## KLaSn2O6 [P4/mmm]
PBEsol results
VRH shear modulus G: 87.93 GPa
Hill Young's modulus EH: 222.3 GPa
Poisson's ratio (Voigt–Reuss–Hill average): 0.264
vL (polycrystal): 6.572 km s⁻¹
S-wave velocity of the polycrystalline material: 3.720 km s⁻¹

## TiSn3S6Se2 [Cm], -1.2% isotropic strain within the (001) plane
PBEsol results
mean atomic volume: 22.7 Å^3/atom

## Au4N3Cl3 [C2], +3% strain along the [010] axis, no transverse cell relaxation
PBEsol results
calculated minimum direct band gap: 0.719 eV

## FeZn13 [C2/m], +0.5% biaxial strain in the (001) plane
AM05 results
mean atomic volume: 13.3 Å^3/atom
observed: unstrained FeZn13 (C2/m): volume = 14.66 Å³/atom (293 K, diffraction)

## ordered ZnS0.5Se0.5 [P3m1], -4.5% (0001) biaxial strain, out-of-plane dimension fixed
PBE results
static k value: 8.9

## matlockite (PbFCl) [P4/nmm], -1.5% isotropic strain within the (001) plane
LDA results
calculated band gap: 3.20 eV
observed: unstrained PbFCl (P4/nmm): band gap = 5.2 eV (single crystal, reflection spectroscopy)

## ordered Hf0.5Zr0.5O2 [I4_1md]
PBE results
mean atomic volume: 13.0 Å^3/atom

## LiLa4CuO8 [Cmmm]
LDA results
mean atomic volume: 12.4 Å^3/atom
observed: volume = 12.96 Å³/atom (diffraction)

## HfOS [P2_13], +0.75% isotropic strain within the (001) plane
LDA results
calculated minimum direct band gap: 3.345 eV

## K2CdF2I2 [P4/mmm]
rev-vdW-DF2 results
electron effective mass: 0.36 mₑ

## ordered Ge0.75Sn0.25O2 [P2/m]
LDA results
calculated band gap: 1.23 eV

## HfPdNi [Pnma], at a pressure of 10 GPa
LDA results
density of states N(E) averaged over approximately EF ± 0.4 eV: 0.651 states/eV per atom

## RbFeZr2O6 [Amm2]
HSE06 results
remark: not the ground state
calculated band gap: 2.87 eV

## ordered Sc0.8In0.2N [R-3m]
vdW-DF-cx results
calculated minimum direct band gap: 1.366 eV

## HgZn2SeTe2 [I-4m2]
LDA results
E_f: -0.37 eV atom⁻¹

## Hf2SSe2Te [P3m1]
r2SCAN+D3(BJ) results
mean atomic volume: 25.8 Å^3/atom

## ordered In0.5Ga0.5S [R3m], in the unit cell of InGaSe2
PBE+D3(BJ) results
elastic stiffness c33: 6.29 GPa
elastic stiffness c44: 5.57 GPa
Poisson's ratio (Voigt–Reuss–Hill average): 0.127

## ordered Sn3P0.5As1.5 [R-3m], at a pressure of 2 GPa
LDA (VWN) results
remark: doubtful
density of states N(E) averaged over approximately EF ± 0.2 eV: 0.287 states/eV per atom

## K3P [P6_3/mmc]
r²SCAN results
melting point: 601.2 K

## Ga2Al2P3As [Amm2], +5.4% shear strain between [001] and [010]
PBEsol results
lowest ω_opt(Γ) (< 0 if imaginary): 65.75 cm⁻¹

## Ge2N2O [C2/m]
r²SCAN results
calculated minimum direct band gap: 1.218 eV

## wurtzite AlAs
PBEsol results
static k value: 11.5
observed: AlAs (F-43m): static permittivity = 10.06 (300 K)

## AuBiH4 [Cmmm], at a pressure of 4 GPa
rev-vdW-DF2 results
lattice parameter a: 6.342 Å
unit cell dimension b: 6.809 Å
unit cell dimension c: 3.288 Å
density ρ: 9.590 g/cm3
mean nearest-neighbor separation: 1.873 Å
minimum first-shell distance around Au: 1.739 Å

## Li2PbTeO6 [R3]
SevenNet-l3i5 (machine-learned potential) results
mean atomic volume: 11.4 Å^3/atom

## ZrC [R-3m]
PET-OMAD-S (machine-learned potential) results
mean atomic volume: 16.6 Å^3/atom
observed: ZrC (Fm-3m): volume = 12.98 Å³/atom (298 K, diffraction)

## α-Fe2O3, +4.5% (0001) biaxial strain, out-of-plane dimension fixed
r²SCAN results
remark: doubtful: the run may have ended in a false, metastable or unconverged electronic or spin state
electron effective mass: 4.34 mₑ

## SrTiO3 [P6_3/mmc], [1-100] axis strained uniaxially by +1%
PBEsol results
harmonic mean of the directional hole effective masses: 1.708 mₑ
strain energy: 0.113 meV/atom
longitudinal stress in uniaxial tension (+) or compression (−): 1.623 GPa

## In5Ga3Se6S2 [P3m1]
LDA results
remark: doubtful: it includes the strain energy of another functional's geometry
E_f: -0.53 eV atom⁻¹

## Fe5Co4Pd [P4/mmm], -1% biaxial strain in the (001) plane
PBE results
remark: doubtful: the k-mesh, or the interpolation on it, may be too coarse
density of states N(E) averaged over approximately EF ± 0.2 eV: 0.715 states/eV per atom
spin polarization ratio near the Fermi energy: -56.59 %

## W2Al5N7 [P-6m2], in the unit cell of W2Mo5N7
SCAN results
density of states N(E) averaged over approximately EF ± 0.4 eV: 0.094 states/eV per atom

## ordered In0.5Al0.5Sb [P-4m2]
PBE results
elastic Debye temperature θD: 230.5 K

## NbMoCo6 [P-6m2], [11-20] axis strained uniaxially by -3.6%
PBE results
avg. transverse strain εT: 1.020 %